Computed values

## HgEu<sub>3</sub>STe<sub>3</sub> (No. 160), +3% biaxial strain in the (11-20) plane
HSE results
computed energy band gap: 0.00 eV

## intermetallic Pt<sub>5</sub>Zn<sub>3</sub> (No. 65), -1% uniaxial strain along [001]
r²SCAN results
density of states N(E) averaged over approximately E<sub>F</sub> ± 0.2 eV: 0.520 states/eV per atom
strain energy per atom: 0.615 meV/atom
applied uniaxial stress (σ > 0 for tension): -1.287 GPa

## Pt2NiCuAl6 (P3m1), on the lattice of Pt2NiAgAl6
r²SCAN results
density of states N(E) averaged over approximately E<sub>F</sub> ± 0.2 eV: 0.192 states/eV per atom

## NiBiNO (P4/nmm), at 6 GPa
HSE results
computed energy band gap: 0.00 eV

## yttrium rhodium phosphide YRh<sub>2</sub>P<sub>2</sub> (No. 129), -2% uniaxial strain along [001]
GGA-PBEsol results
average volume per atom: 15.6 Å³ per atom

## intermetallic Ta<sub>3</sub>Ni (No. 223)
vdW-DF-cx results
remark: doubtful: the average over energy may be far from the value at the Fermi level itself, and can even change the other way
density of states N(E) averaged over approximately E<sub>F</sub> ± 0.2 eV: 0.980 states/eV per atom

## Mn3CoPtNi (P4mm)
GGA-PBEsol results
heat of formation: -0.01 eV atom⁻¹

## Y2CF2 (P-3m1)
r²SCAN results
bulk modulus: 125 GPa

## LiTaRhTl (F-43m)
sX-LDA results
average volume per atom: 15.4 Å³ per atom

## indium zirconium carbide In<sub>2</sub>ZrC (No. 194)
GGA-PBEsol results
remark: without LO-TO splitting
top zone-centre optical mode: 402 cm⁻¹

## In<sub>7</sub>P<sub>6</sub>Sb (No. 8)
PET-OMAD-S (machine-learned potential) results
Hill-averaged shear modulus G<sub>H</sub>: 28.37 GPa
VRH-averaged elastic modulus E: 73.57 GPa
VRH Poisson's ratio: 0.296
theoretical Vickers hardness (H<sub>v</sub>, empirical model): 4.284 GPa
longitudinal sound speed in the polycrystalline material: 4.443 km s⁻¹
polycrystalline transverse sound velocity: 2.389 km s⁻¹

## intermetallic IrCo<sub>2</sub>CuAl<sub>4</sub> (No. 166)
HSE results
computed energy band gap: 0.00 eV

## NbSeS (No. 164), P-3m1 order with 25% unlike pairs
LDA (VWN) results
density of states N(E) averaged over approximately E<sub>F</sub> ± 0.4 eV: 0.554 states/eV per atom

## Ga<sub>5</sub>N<sub>2</sub>PBi<sub>2</sub> (No. 160)
GGA-PBEsol results
heat of formation: -0.06 eV atom⁻¹

## Pd<sub>6</sub>SbTe<sub>2</sub> (No. 107), -1% biaxial strain in the (001) plane
r²SCAN results
strain perpendicular to the (001) plane: 1.239 %

## TiIrGe (P-62m)
r²SCAN results
average volume per atom: 15.2 Å³ per atom

## KRb2Ag3O6 (C2/m, no. 12)
BLYP+D3 results
remark: doubtful
hole eff. mass (directional harmonic avg.): 1.659 mₑ

## lanthanum aluminum carbide LaAlC (No. 63)
r²SCAN results
density: 5.211 g/cc
mean nearest-neighbour (NN) spacing: 2.255 angstrom
unit cell dimension a: 3.494 angstrom
lattice constant b: 11.88 angstrom
c-axis lattice parameter: 5.462 angstrom
La-site bond length averaged over the 4 nearest neighbours: 2.679 angstrom

## Y2AlInN4 (Cmmm)
HLE17 results
computed energy band gap: 0.81 eV

## HfCr2In (P4/mmm)
r²SCAN results
remark: not the ground state
average volume per atom: 17.2 Å³ per atom

## SrCuMnGe2 (I-4m2), +2% uniaxial strain along [001]
r²SCAN results
computed energy band gap: 0.00 eV

## nickel aluminum boride Ni<sub>2</sub>AlB<sub>2</sub> (No. 65)
DFT-LDA results
density of states N(E) averaged over approximately E<sub>F</sub> ± 0.2 eV: 0.238 states/eV per atom

## RbUO3Cl (P21/m), +1% uniaxial strain along [100]
r2SCAN+SOC results
average volume per atom: 21.3 Å³ per atom
experimental value: unstrained RbUO3Cl (P21/m): volume 20.88 Å³/atom (296 K, diffraction)

## aluminum gallium oxide Al<sub>3</sub>GaO<sub>4</sub> (No. 5), +1% biaxial strain in the (001) plane
GGA-PBEsol results
computed energy band gap: 2.20 eV

## sodium yttrium indium chloride NaYIn<sub>2</sub>Cl<sub>6</sub> (No. 146)
PET-OMat-S (machine-learned potential) results
bulk modulus: 14 GPa

## intermetallic Ta<sub>5</sub>Al (No. 65), +1.5% uniaxial strain along [010]
EAM (force field) results
remark: doubtful: it relaxed to a cell whose proportions differ from the given one's by over 8%
average volume per atom: 18.2 Å³ per atom

## VS<sub>2</sub>H (No. 160), +1% uniaxial strain along [1-100]
B1WC results
computed lowest direct bandgap: 3.066 eV

## GeSnC (No. 43)
GGA-PBEsol results
remark: doubtful: the cells may differ in a second way, such as a distortion that only some of them made, so their differences needn't come from the stated change
density of states N(E) averaged over approximately E<sub>F</sub> ± 0.4 eV: 0.320 states/eV per atom

## yttrium manganese nickel phosphide Y<sub>2</sub>MnNi<sub>4</sub>P<sub>3</sub> (No. 115)
HSE results
net spin moment: 0.43 Bohr magnetons per atom

## B2 TiRu (Pm-3m)
r²SCAN results
reflectance at 589 nm: 59.54 %
k at 589 nm: 3.379
refractive index at 193 nm: 0.841

## Tm<sub>2</sub>O<sub>2</sub>Te (No. 164)
r²SCAN results
net spin moment: 0.71 Bohr magnetons per atom

## Li2Lu2Pd2PbSi (R3m)
PET-OMat-S (machine-learned potential) results
average volume per atom: 17.7 Å³ per atom